crystal, space group, case, functional, remark, result, measured
Mg3Cu5, "C222, no. 21", -, PBEsol, -, formation energy per atom -0.01 eV/atom, -
Fe3CoNi, "Fmm2, no. 42", -, PBE, -, magnetic moment per atom 2.01 μB/atom, -
CuZr, "Cm, no. 8", biaxially strained by -2% in the (100) plane, PBE, -, distance from zirconium to the furthest atom in its first coordination sphere 3.404 Å, -
rocksalt PbTe, "Fm-3m, no. 225", -, PET-MAD-S 1.6 (machine-learned potential), -, average volume per atom 35.1 A^3/atom, volume 29.18 Å³/atom (diffraction)
Ge, "I4/mmm, no. 139", -, PBEsol, -, compression modulus 72 GPa, "Ge (diamond, Fd-3m): bulk modulus 75 GPa (300 K)"
MoWS2Te2, "P-6m2, no. 187", biaxially strained by +1.5% in the (0001) plane, PBE+D3(BJ), without LO-TO splitting, highest optical phonon frequency at Γ 401 1/cm, -
SrHfCo2Ga10, "Pmmm, no. 47", -, PBE, -, average volume per atom 17.6 A^3/atom, -
La2LuTaO7, "Cmmm, no. 65", -, SevenNet-0+D3(BJ) (machine-learned potential), -, compression modulus 139 GPa, -
AlSb, -, -, PBEsol, -, compression modulus 54 GPa, "bulk modulus 59.2 GPa (298 K, adiabatic)"
KLaHf2O6, "Pmm2, no. 25", -, PBEsol, doubtful, directionally averaged hole effective mass (harmonic mean) 1.910 m_e, -
TaW5Mo2, Pm, +2% biaxial strain in the (010) plane, EAM (force field), -, average volume per atom 16.4 A^3/atom, -
LiY6Ag, P-6m2, -, SevenNet-l3i5 (machine-learned potential), -, wavenumber of the lowest-lying optical phonon at the Brillouin zone centre (negative if imaginary) -87.45 1/cm, -
PbSnTi2O6, "P4/mmm, no. 123", -, revPBE, -, directionally averaged hole effective mass (harmonic mean) 0.427 m_e, -
MgB2Cl8, P-3m1, -, HSE06, -, calculated minimum direct energy gap 4.914 eV, -
monoclinic Cr3Te4, -, FM ordering, PBEsol, -, calculated energy band gap 0.00 eV, -
baddeleyite-type HfO2, -, "ε_biax = +3% in the (100) plane, all other strains zero", HSE06@PBE, -, calculated energy band gap 5.86 eV, unstrained HfO2 (P21/c): band gap 5.9 eV